HSEsol+SOC run on ordered Cs0.5Rb0.5BrF (I4mm), (100) face, film 6.2 angstroms in thickness finished: conduction band minimum below the vacuum level = 3.00 eV
HSE06 hybrid DFT run on Ba3MgAg2 (P4/mmm) (remark: doubtful: it includes the strain energy of another functional's geometry) finished: formation energy from the elements = -0.15 eV atom⁻¹
PET-OMat-S (machine-learned potential) run on columbium (Cccm), (001) face, film 14.4 angstroms in thickness finished: surface energy per unit area = 1.81 J/m^2; vs measured: Nb (Im-3m): mean surface energy = 2.1 J/m² (high temperature, near melting point)
DFT (PBEsol) run on SrMgAg (Fmmm) finished: density of states N(E) averaged over approximately EF ± 0.4 eV = 0.602 states/eV per atom
PET-OMat-S (machine-learned potential) run on Ta3Mo (I4/mmm), neutral Ta vacancy (V(Ta)) (site 2 of 3), in the molybdenum-rich limit, using a cell of 32 atoms finished: defect formation enthalpy ΔHf = 3.34 eV
WC run on Cs2GeAs2 (Ibam), neutral Ge vacancy (V(Ge)), pure-element reservoirs, 30-atom supercell (remark: doubtful: it includes the strain energy of another functional's geometry) finished: defect formation enthalpy ΔHf = 3.56 eV
vdW-DF3-opt2 run on Ti2V3Si4 (P21/c) (remark: doubtful: it includes the strain energy of another functional's geometry) finished: formation energy from the elements = -0.71 eV atom⁻¹
HSE06 hybrid DFT run on TaNbMoRh (F-43m), Au on the Rh site (Au(Rh)), site fraction 1/8 finished: density of states N(E) averaged over approximately EF ± 0.4 eV = 0.681 states/eV per atom
HSE06 hybrid DFT run on HgSn3SbAs (P21/m), (010) face, film 8.2 angstroms in thickness (remark: doubtful: it includes the strain energy of another functional's geometry) finished: surface energy per unit area = 0.31 J/m^2
HSE06 hybrid DFT run on TaAuAg (P4/nmm) finished: density of states N(E) averaged over approximately EF ± 0.2 eV = 0.319 states/eV per atom
DFT (PBEsol) run on RbLiPbCl6 (P312), neutral Cl interstitial (Cl(i)), pure-element reservoirs, 27-atom supercell finished: defect formation enthalpy ΔHf = 0.53 eV
GW (G0W0@PBE) run on CsKSnF6 (P3m1) finished: calculated Eg = 9.32 eV
DFT-LDA run on NaBa3BiO6 (R-3c), F on the O site (F(O)), site fraction 1/24 (remark: doubtful: it includes the strain energy of another functional's geometry) finished: substitution energy = -1.50 eV
HSEsol run on Nb2CSb (R-3m) finished: density of states N(E) averaged over approximately EF ± 0.4 eV = 0.500 states/eV per atom
GAM run on Pd2ZnIn (P4/mmm), Mg on the In site (Mg(In)), site fraction 1/8 finished: density of states N(E) averaged over approximately EF ± 0.4 eV = 0.369 states/eV per atom
HSE06 hybrid DFT run on Cs2BaI4 (C2/m) finished: calculated lowest direct bandgap = 4.580 eV
optPBE-vdW run on CoTi2Se4, thin film exposing the (110) face, film thickness ~10 Å finished: work function φ = 4.96 eV
rVV10 run on NbSn2S6 (P-31m) finished: density of states N(E) averaged over approximately EF ± 0.2 eV = 0.263 states/eV per atom, Voigt–Reuss–Hill shear modulus = 19.64 GPa, isotropic Young's modulus in the Voigt–Reuss–Hill (VRH) scheme = 49.92 GPa, single-crystal elastic constant C11 = 111.2 GPa, single-crystal elastic constant C12 = 36.26 GPa, single-crystal elastic constant C13 = 15.62 GPa
r²SCAN+D3(BJ) run on ordered GeS0.5Se1.5 (Cm), As on the Se site (As(Se)) (site 3 of 3), with 16.7% arsenic finished: calculated widest DOS gap near the Fermi level EF = 0.815 eV, calculated ε(lowest unoccupied) − ε(highest occupied) = 0.815 eV
r2SCAN meta-GGA run on Hf2As (P31m) finished: density of states N(E) averaged over approximately EF ± 0.4 eV = 0.689 states/eV per atom
r²SCAN+rVV10 run on In2MnTeO8 (Cmmm), (100) face, film 9.9 angstroms in thickness finished: magnetic moment = 0.14 μB/atom
HSE06@PBE run on cadmium dichloride (R-3m), two-dimensional (2D) nanosheet, layer number N = 1 finished: calculated lowest direct bandgap = 5.311 eV; vs measured: bulk CdCl2 (R-3m): band gap = 6.4 eV (single crystal, near-normal-incidence reflectance)
r2SCAN meta-GGA run on Y2Ge3 (Immm), (001) surface, 4.2 Å film finished: surface energy per unit area = 1.80 J/m^2
EAM (force field) run on Ni2CuAl (I-4m2), (100) surface, 3.6 Å film finished: surface energy per unit area = 1.52 J/m^2